DFT results

Within DFT-HSE06, rhombohedral LaAlO3 in #167 is found to have a heat of formation of -3.44 eV/atom. Experiment gives it a formation enthalpy of -1801.6 kJ/mol, or -3.7345 eV/atom (perovskite, 298 K). MgLa2Hg3 in P4/mmm was studied in PET-OMAD-S (machine-learned potential), where its heat of formation equals -0.57 eV/atom. Within MACE-MPA-0 (machine-learned potential), rhombohedral Cs3KPb4O6 in #146 is found to have a heat of formation of -1.35 eV/atom. Within MACE-MPA-0 (machine-learned potential), trigonal LiSi in #156 (remark: doubtful: it includes the strain energy of another functional's geometry) is found to have a heat of formation of -0.06 eV/atom. Measurements on LiSi (I41/a) find a formation enthalpy of -37 kJ/mol (at 298 K, from hydrogen sorption equilibria).